Computed values

- Ba2SrHfTi2O9 in Cmmm: DFT (PBEsol) volume per atom 13 Å³ per atom
- CdHg5Se6 in Pm: Stillinger-Weber (force field) volume per atom 28 Å³ per atom
- nickel(II) sulfide in Fm-3m: DFT (PBE) volume per atom 13 Å³ per atom; vs lab value: NiS (R3m): volume = 13.96 Å³/atom (diffraction)
- FeCu3 in P4/mmm: SevenNet-l3i5 (machine-learned potential) volume per atom 12 Å³ per atom
- rutile vanadium dioxide in P4_2/mnm: PET-OMAD-S (machine-learned potential) volume per atom 10 Å³ per atom; vs lab value: volume = 9.77 Å³/atom (diffraction)
- Sc4AlInN6 in C2/m: DFT (PBEsol) volume per atom 11 Å³ per atom
- LiO4I in I4_1/a: PBE+D3(BJ) volume per atom 12 Å³ per atom; vs lab value: LiO4I (P21/c): volume = 14.40 Å³/atom (diffraction)
- dicalcium nitride in R-3m: MACE-MPA-0 (machine-learned potential) volume per atom 23 Å³ per atom; vs lab value: volume = 24.02 Å³/atom (298 K, diffraction)
- zinc-blende SiGe in F-43m: rev-vdW-DF2 volume per atom 22 Å³ per atom
- AlBSb2 in P-4m2: DFT (PBEsol) volume per atom 23 Å³ per atom
- TaNb5Fe7 in R3m: SevenNet-l3i5 (machine-learned potential) volume per atom 14 Å³ per atom
- In5GaAl2Sb8 in Imm2: PET-MAD-S 1.6 (machine-learned potential) volume per atom 33 Å³ per atom
- Hf2CN in P4/mmm: DFT (PBE) volume per atom 12 Å³ per atom
- InAl3O6 in R3: MACE-MPA-0+D3(BJ) (machine-learned potential) volume per atom 10 Å³ per atom
- Sn3Se2Te in P-3m1: r2SCAN meta-GGA volume per atom 29 Å³ per atom
- Ta3Nb2VAsP5 in Cm: MACE-MPA-0 (machine-learned potential) volume per atom 15 Å³ per atom